With r²SCAN, we obtain for TiMnCo₂As₂ (Pmn2₁, no. 31) (remark: the magnetic order is undecided) a largest atomic moment of 3.70 μB, a magnetisation of 0.00 T, a size of the spin polarisation at Fermi level of 0.0 % and a lead of parallel spins over the best other order of -1 meV per magnetic atom.
With r2SCAN+U, we obtain for PrMn7O12 (Im-3) (remark: 4f moments left out) a largest atomic moment of 3.57 μB, a magnetisation of 1.56 T, a size of the spin polarisation at Fermi level of 100 % and a lead of parallel spins over the best other order of 20 meV per magnetic atom.
With r²SCAN, we obtain for CeCoNi₄ (Cmmm, no. 65) a largest atomic moment of 1.70 μB, a magnetisation of 0.32 T and a size of the spin polarisation at Fermi level of 51 %.
With r²SCAN, we obtain for Mn₂FeSn₃ (Cmmm, no. 65) a largest atomic moment of 3.32 μB, a magnetisation of 0.00 T, a size of the spin polarisation at Fermi level of 0.0 % and a lead of parallel spins over the best other order of -8 meV per magnetic atom.
Calculations on Li₂PdO₂ (I4/mmm, no. 139) with r²SCAN yield a largest atomic moment of 0.31 μB, a magnetisation of 0.23 T, a size of the spin polarisation at Fermi level of 3 % and a lead of parallel spins over the best other order of 4 meV per magnetic atom.
Calculations on LiCu5O8 (I-4m2) with r²SCAN yield a largest atomic moment of 0.89 μB, a magnetisation of 0.00 T and a size of the spin polarisation at Fermi level of 0.0 %.
Calculations on CaCrF4 (P4/mcc) with r²SCAN yield a largest atomic moment of 2.83 μB, a magnetisation of 0.00 T and a lead of parallel spins over the best other order of -235 meV per magnetic atom.
Calculations on LaFe4B4 (P42/n) with r²SCAN yield a largest atomic moment of 1.72 μB, a magnetisation of 0.00 T, a size of the spin polarisation at Fermi level of 0.0 % and a lead of parallel spins over the best other order of -57 meV per magnetic atom.
Calculations on Cs₃FeCl₅ (Cmcm, no. 63) with r2SCAN+rVV10 (remark: the magnetic order is undecided) yield a largest atomic moment of 3.49 μB, a magnetisation of 0.17 T and a lead of parallel spins over the best other order of 0.0 meV per magnetic atom.
With GGA-PBE, we obtain for PuNi3-type GdFe₃ a largest atomic moment of 7.27 μB, a magnetisation of 0.23 T, a size of the spin polarisation at Fermi level of 17 % and a lead of parallel spins over the best other order of -78 meV per magnetic atom. Experimentally, it has a saturation moment per atom of 0.468 μB.
With GGA-PBE, we obtain for EuTa₂O₆ (P3̄1m, no. 162) a largest atomic moment of 6.62 μB, a magnetisation of 0.63 T and a lead of parallel spins over the best other order of 1 meV per magnetic atom.
Calculations on CuMgMn3Ti3O12 (P1) with r²SCAN (remark: the magnetic order is undecided) yield a largest atomic moment of 4.00 μB, a magnetisation of 0.11 T and a lead of parallel spins over the best other order of -39 meV per magnetic atom.
With r2SCAN+rVV10, we obtain for Ga₂VSe₄ (P3̄m1, no. 164) a largest atomic moment of 2.36 μB and a magnetisation of 0.00 T.
Calculations on NbI₂ (I4/mmm, no. 139) with r2SCAN+rVV10 (remark: the magnetic order is undecided) yield a largest atomic moment of 0.81 μB, a magnetisation of 0.09 T, a size of the spin polarisation at Fermi level of 100 % and a lead of parallel spins over the best other order of 1 meV per magnetic atom.
Calculations on Fe3O5 (C2/c) with r2SCAN+U yield a largest atomic moment of 3.81 μB, a magnetisation of 0.00 T, a size of the spin polarisation at Fermi level of 0.0 % and a lead of parallel spins over the best other order of -139 meV per magnetic atom.
With r2SCAN+rVV10, we obtain for U3NbSb5 (P63/mcm) a largest atomic moment of 2.55 μB, a magnetisation of 0.17 T, a size of the spin polarisation at Fermi level of 18 % and a lead of parallel spins over the best other order of -5 meV per magnetic atom.
With r²SCAN, we obtain for Mn2NiBe3 (P63/mmc) a largest atomic moment of 3.43 μB, a magnetisation of 0.00 T, a size of the spin polarisation at Fermi level of 0.0 % and a lead of parallel spins over the best other order of -269 meV per magnetic atom.
Calculations on Cs₂EuCdSb₂ (Pmc2₁, no. 26) with r2SCAN+rVV10 (remark: the magnetic order is undecided) yield a largest atomic moment of 6.91 μB, a magnetisation of 0.38 T, a size of the spin polarisation at Fermi level of 83 % and a lead of parallel spins over the best other order of 0.0 meV per magnetic atom.
Calculations on Ba₈Mn₂As₂O₇ (R3̄m, no. 166) with r²SCAN yield a largest atomic moment of 3.88 μB, a magnetisation of 0.00 T, a size of the spin polarisation at Fermi level of 0.0 % and a lead of parallel spins over the best other order of -347 meV per magnetic atom.
With r2SCAN+U, we obtain for trirutile Cr₂MoO₆ a largest atomic moment of 2.36 μB, a magnetisation of 0.00 T and a lead of parallel spins over the best other order of -9 meV per magnetic atom.
With r2SCAN+rVV10, we obtain for UAsTe (I4/mmm, no. 139) a largest atomic moment of 2.36 μB, a magnetisation of 0.00 T, a size of the spin polarisation at Fermi level of 0.0 % and a lead of parallel spins over the best other order of -222 meV per magnetic atom. Experimentally, UAsTe (I4/mmm) has an ordered moment of 1.6 μB (UGeTe type, for U) and a saturation moment per atom of 0.43 μB (magnetization).
Calculations on CuBO₃ (R3̄c, no. 167) with r²SCAN yield a largest atomic moment of 0.97 μB, a magnetisation of 0.00 T and a lead of parallel spins over the best other order of -168 meV per magnetic atom.
With r2SCAN+U, we obtain for Li₅Mn₃F₁₂ (P1̄, no. 2) a largest atomic moment of 4.13 μB, a magnetisation of 0.00 T and a lead of parallel spins over the best other order of -6 meV per magnetic atom.
With r2SCAN+U, we obtain for TlAgTiF₇ (P2₁, no. 4) a largest atomic moment of 0.41 μB, a magnetisation of 0.00 T and a lead of parallel spins over the best other order of -58 meV per magnetic atom.